Simulation summary

Li2 Mn1 O4 Si1 [Fmm2, #42] was studied in PBEsol, where its volume equals 10.4 Å³/atom. Measurements on Li2 Mn1 O4 Si1 (Pmn21) find a volume of 10.52 Å³/atom (295 K, diffraction).
Within PBE, Br1 P1 Sc2 [P4/mmm, #123] (at 4 GPa) is found to have a volume of 18.1 Å³/atom.
Within PBEsol, 15R-ZnS [R3m] (at 3 GPa) is found to have a volume of 18.5 Å³/atom. When ZnS (15-layer polytype, R3m) at ambient pressure is measured, the volume is 19.85 Å³/atom (diffraction).
Fe1 O6 Sr2 V1 [P4/mmm, #123] was studied in PBEsol, where its volume equals 11.1 Å³/atom.
Within PBEsol, Ge1 Ir1 La1 [I4_1md, #109] (-1.6% [001] uniaxial strain) is found to have a volume of 22.1 Å³/atom.
Within PBE, wurtzite CdS [P63mc] (at 1 GPa) is found to have a volume of 25.6 Å³/atom. Experiment gives CdS (P63mc) at ambient pressure a volume of 25.12 Å³/atom (diffraction).
Cd1 Mg1 Te4 Zn2 [Pmm2, #25] (+4.5% [010] uniaxial strain) was studied in MACE-MPA-0 (machine-learned potential), where its volume equals 33.2 Å³/atom.
Within GFN1-xTB (tight binding), TiS2 [P-3m1] (+2% biaxial strain in the (0001) plane) (remark: doubtful: it relaxed to a cell whose proportions differ from the given one's by over 8%) is found to have a volume of 17.8 Å³/atom. In the lab, unstrained TiS2 (P-3m1) shows a volume of 19.14 Å³/atom (diffraction).